Simulation summary

| Formula | Space group | Method | Result | measured |
|---|---|---|---|---|
| ThCoH4 | P21/m | r2SCAN | net magnetic moment 0.00 μB/atom | - |
| Sc2PdTe | Fm-3m, No. 225 | PBE | volume 20.8 Å³/atom | - |
| chromium tantalate | I4_1md, No. 109 | r2SCAN | shear modulus 115 GPa; Young's modulus 296 GPa | CrTaO4 (alloy, P42/mnm): shear modulus = 107 GPa, Young's modulus = 268 GPa |
| RbSnTaO5 | P2_1/m, No. 11 | r2SCAN | net magnetic moment 0.00 μB/atom | - |
| BaSrSi | Pnma, No. 62 | r2SCAN | net magnetic moment 0.00 μB/atom | - |
| Fe2CoAl2 | I4/mmm, No. 139 | r2SCAN | net magnetic moment 0.86 μB/atom | - |
| Na2LiBO3 | P2_1/m, No. 11 | r2SCAN | formation energy -2.20 eV/atom | - |
| Pt2TeCl6 | P-1, No. 2 | r2SCAN+D4 | density 5.02 g/cm³; energy above competing phases 51 meV/atom | - |
| MnF4 | Cmce | r2SCAN+U | density 3.72 g/cm³ | - |
| Li4RuH6 | Im-3m, No. 229 | r2SCAN+rVV10 | density 2.15 g/cm³; energy above competing phases 12 meV/atom; cohesive energy 2.95 eV/atom | - |
| HfBCl | P-3m1, No. 164 | r2SCAN+rVV10 | density 8.24 g/cm³; energy above competing phases 64 meV/atom; cohesive energy 6.26 eV/atom; states at Fermi level 0.20 per eV per atom | - |
| K2CrBr4 | C2/m, No. 12 | r2SCAN+rVV10 | formation energy -1.52 eV/atom | - |
| Rb5Sb4 | C2/m, No. 12 | r2SCAN+rVV10 | formation energy -0.57 eV/atom | - |
| Sr5Pb3 | I4/mcm, No. 140 | r2SCAN | net magnetic moment 0.00 μB/atom | - |
| Mn2TiAl | Fm-3m, No. 225 | r2SCAN | volume 13.4 Å³/atom | - |
| CdGa2SiN4 | I-4, No. 82 | HSEsol | calculated band gap 2.77 eV | - |
| NaSrBiF6 | P3, No. 143 | HSE06 | calculated band gap 6.46 eV | - |
| Ag2PdBr6 | P-31c, No. 163 | r2SCAN | volume 26.7 Å³/atom | - |
| CaPd3Ti4O12 | Im-3, No. 204 | r2SCAN | density 5.86 g/cm³; energy above competing phases 80 meV/atom; cohesive energy 5.82 eV/atom | - |
| LiFeO2 | Fd-3m | r2SCAN+U | net magnetic moment 1.25 μB/atom | - |
| Ta3RuB4 | Immm, No. 71 | PBE | net magnetic moment 0.00 μB/atom | - |
| Nb4Os2B3 | Pmma, No. 51 | r2SCAN | formation energy -0.53 eV/atom | - |
| LiCoFeF6 | P321, No. 150 | r2SCAN+U | net magnetic moment 0.22 μB/atom | - |
| strontium selenite | P2_13, No. 198 | r2SCAN | density 4.24 g/cm³; energy above competing phases 52 meV/atom; cohesive energy 4.57 eV/atom | - |